| compound | space group | functional | mean atomic volume [Å^3/atom] | observed |
|---|---|---|---|---|
| Sn2SeO3 | R-3m | WC | 17.3 | - |
| disilver sulfide | Fm-3m | PBE+D3 | 19.5 | Ag2S (P21/c): volume 18.95 Å³/atom (diffraction) |
| ZrTiSi2 | Pmn21 | PBE | 16.3 | - |
| Rb2PdNi3O6 | C2/m | PBE+U | 17.3 | - |
| palladium monosilicide | P213 | PET-OMAD-S (machine-learned potential) | 13.9 | PdSi (Pnma): volume 14.65 Å³/atom (diffraction) |
| MgZn3Cl8 | Immm | PBEsol | 20.8 | - |
| Mg2ZrTiO6 | P4/mmm | MACE-MPA-0 (machine-learned potential) | 12.7 | - |
| AlBN2 | R3m | vdW-DF-C09 | 8.3 | - |